formula  symmetry  case  method  remark  result  measured
GaP (gallium phosphide)  -  -  DFT-LDA  -  calculated widest band gap in the vicinity of the Fermi level 1.393 eV; calculated HOMO-LUMO energy gap ΔEHL 1.393 eV  band gap = 2.25 eV (zincblende, indirect)
Cu3Au-type NiPt3  -  Zn incorporated on the Pt sublattice (Zn(Pt)), 16.7% Zn doping  DFT-LDA  doubtful  net spin magnetization integrated over the cell 1.73 μ_B  -
F2Fe2O8STe  C2  -  DFT (PBE)  not the ground state  total magnetic moment per atom 0.7 μB/atom  -
ordered Sn0.5Ge0.5Te(010)  Cm  t_film = 6.5 Å  PET-OMat-S (machine-learned potential)  -  E_surf 0.3 J m-2  -
CdCl2 (cadmium chloride)  R-3m  2D slab, 1-layer  DFT-LDA  -  calculated band gap 3.7 eV  bulk CdCl2 (R-3m): band gap = 6.4 eV (single crystal, near-normal-incidence reflectance)
ZnCd2F2Br4  I4/mmm  -  DFT-LDA  doubtful: the cell and its end members may not have kept one structure  E_mix (ref. Cd3F2Br4 and Zn3F2Br4, both I4/mmm) 31.79 meV atom⁻¹  -
ordered NbAs0.5P0.5(010)  Imm2  t_film = 3.4 Å  DFT-LDA  doubtful: the gap is so narrow that the bands may be crossed or inverted  calculated band gap 0.1 eV  -
ordered AlP0.25As0.75  I-42m  -  DFT (PBEsol)  -  directionally averaged hole effective mass (harmonic mean) 0.259 m₀; G_VRH 40.89 GPa; modulus of elasticity (Hill average) 104.0 GPa; elastic modulus C11 112.6 GPa; elastic modulus C12 57.38 GPa; elastic modulus C13 57.41 GPa  -
ordered In0.25Sc0.75N  Pmm2  Mn incorporated on the Sc sublattice (Mn(Sc)) (site 3 of 3), +2% biaxial strain in the (001) plane ({10-10} of the parent hexagonal lattice), 1 in 12 substituted  DFT (PBE)  -  substitution energy E_sub 3.8 eV  -
TlGaSe2 (thallium gallium selenide)  I4/mcm  (100) slab, t_film = 15.6 Å  DFT (PBEsol)  doubtful: it includes the strain energy of another functional's geometry  E_surf 0.2 J m-2  -
In2Te5 (indium telluride)  Cmc21  2D slab, 2-layer-thick film  DFT (PBEsol)  -  IP 5.0 eV  -
PtPdSe4 (platinum palladium selenide)  P2/m  neutral H interstitial defect (H(i)), 24 atoms per supercell  rVV10  -  maximum host-atom displacement Δr_max 0.444 Å  -